First-principles data

Within optB86b-vdW, L12 AgPt3 in Pm-3m (uniaxially strained by -1% along [110]) is found to have a volume of 16 Å³ per atom. Experiment gives unstrained AgPt3 (Pm-3m) a volume of 14.83 Å³/atom (diffraction).

Within HISS+SOC, stannite copper cadmium germanium sulfide is found to have a calculated smallest direct gap of 2.111 eV. Experiment gives Cu2CdGeS4 (orthorhombic, Pmn21) a band gap of 2.05 eV.

MgCd4S2Se3 in R3m (-1.5% uniaxial strain along [0001]) was studied in HSE06, where its calculated smallest direct gap equals 1.853 eV, its energy relative to the unstrained cell equals 1.268 meV/atom and its uniaxial stress, positive in tension equals -0.992 GPa.

rhombohedral AlGaB3N5 in R3m was studied in r2SCAN, where its calculated band gap equals 3.0 eV.

Within PBEsol, CsKNa2C4 in Pmm2 is found to have a volume of 21 Å³ per atom.

Within r2SCAN, monoclinic scandium indium gallium nitride ScInGa2N4 in C2/m is found to have a density of 6.862 g/cm³, a mean distance to the nearest neighbour of 2.164 Å, a lattice constant a of 10.33 Å, a lattice constant b of 3.139 Å, a lattice constant c of 5.383 Å and a β of the conventional cell of 100.0 °.

PtAg2Zn3 in P4/mmm was studied in HSE06, where its formation energy equals -0.3 eV per atom.

ZnSiO3 in R3c was studied in PBEsol, where its elastic Debye temperature equals 831.4 K.